[SevenNet-l3i5 (machine-learned potential)] LiNbO2 (P3m1, no. 156): energy relative to the P63/mmc order = 211.5 meV/atom
[DFT-PBEsol] γ-Si3N4, +1.6% biaxial strain in the (110) plane, other dimensions held: energy relative to the unstrained cell = 10.10 meV/atom, mean in-plane stress, positive in tension = 12.07 GPa
[rev-vdW-DF2] InB2N3 (P-6m2, no. 187): volume = 11.7 Å³/atom
[SevenNet-0+D3(BJ) (machine-learned potential)] HfZrGeSnO8 (I-4) (remark: without LO-TO splitting): highest zone-center phonon frequency = 713 cm-1
[DFT-PBEsol] KBiF6 (P4_2/mcm, no. 132), at 2 GPa: change in volume = -7.895 %
[DFT-PBE] CoNiTe2 (P-3m1), at 5 GPa (remark: without LO-TO splitting): highest zone-center phonon frequency = 231 cm-1
[DFT-PBE] ZrTi2NiSi4 (Pmm2, no. 25): density of states within about 0.2 eV of the Fermi level = 0.658 states/eV per atom
[DFT-r2SCAN] HfTa2MoC4 (R3m, no. 160), +1.5% uniaxial strain along [1-100]: calculated band gap = 0.00 eV
[RPBE] InGaN2 (P-4m2, no. 115): calculated band gap = 0.20 eV; vs experiment: In0.5Ga0.5N (alloy, wurtzite, P63mc): band gap 1.75 eV (film, 295 K, optical absorption)
[DFT (LDA)] LaCu2Ge2 (I4/mmm, no. 139) (remark: doubtful: it includes the strain energy of another functional's geometry): formation energy = -0.58 eV/atom
[PET-OMat-S (machine-learned potential)] Nb3Ru2Al7 (Fmmm, no. 69): lowest optical phonon at the zone centre (negative if imaginary) = 55.28 cm⁻¹
[CHGNet 0.3.0 (machine-learned potential)] La2ZnTiO6 (R-3, no. 148): volume = 12.6 Å³/atom; vs experiment: La2ZnTiO6 (P21/c): volume 12.33 Å³/atom (diffraction)
[PET-OMat-S (machine-learned potential)] TiCoCuAl (P4mm): shear modulus (Hill average) = 57.90 GPa, Young's modulus (Hill average) = 152.3 GPa, elastic constant C11 = 181.0 GPa, elastic constant C12 = 103.7 GPa, elastic constant C13 = 120.6 GPa, elastic constant C33 = 185.3 GPa
[PET-OMat-S (machine-learned potential)] PbSn4Se5 (I4/mmm, no. 139) (remark: without LO-TO splitting): highest zone-center phonon frequency = 140 cm-1
[PET-OMat-S (machine-learned potential)] HfVCN (R3m, no. 160): lowest optical phonon at the zone centre (negative if imaginary) = 136.8 cm⁻¹
[DFT-PBE] ZB GaAs, -1% biaxial strain in the (110) plane (remark: doubtful: the gap is so narrow that the bands may be inverted): mean electron effective mass = 0.02 m_e; vs experiment: unstrained GaAs (F-43m): electron mass 0.066 m_e (band edge)
[DFT (LDA)] SiGe5Sb8 (Pm): volume = 29.2 Å³/atom
[DFT-PBE] grattarolaite (Fe3PO7) (R3m): lattice constant a = 8.157 Å, lattice constant c = 6.980 Å, density = 3.845 g/cm³, mean distance to the nearest neighbour = 1.755 Å; vs experiment: a = 7.999, c = 6.852 Å (rhombohedral, hexagonal setting, 100 K, synchrotron X-ray powder diffraction), density 4.06 g/cm³ (single crystal, 298 K, X-ray diffraction)
[DFT-PBEsol] Cu2WS4, sheet: ionization energy = 5.69 eV
[DFT-PBE] Cu5NiSn2 (Pmm2, no. 25), +0.8% uniaxial strain along [010]: longest distance from Sn to its first shell of neighbours = 2.814 Å, mean transverse strain = -0.258 %
[DFT-PBEsol] α-cristobalite GeO2 (P4_12_12, no. 92), +2.4% biaxial strain in the (001) plane, other dimensions held (remark: without LO-TO splitting): highest zone-center phonon frequency = 914 cm-1; vs experiment: unstrained GeO2 (rutile-type, P42/mnm): highest zone-centre phonon 873 cm⁻¹ (300 K, micro-Raman spectroscopy)
[SevenNet-l3i5 (machine-learned potential)] WCo3Si4 (R3) (remark: without LO-TO splitting): highest zone-center phonon frequency = 440 cm-1
[GLLB-SC] Li2W2O7 (P-1, no. 2), +2% biaxial strain in the (001) plane (remark: doubtful): hole mass (harmonic mean over directions) = 5.074 m_e
[DFT-PBEsol] TiAlN2 (P4/mmm): density = 4.789 g/cm³, mean distance to the nearest neighbour = 2.062 Å, lattice constant a = 2.916 Å, lattice constant c = 4.193 Å, mean distance from the Ti site to its 6 nearest neighbours = 2.074 Å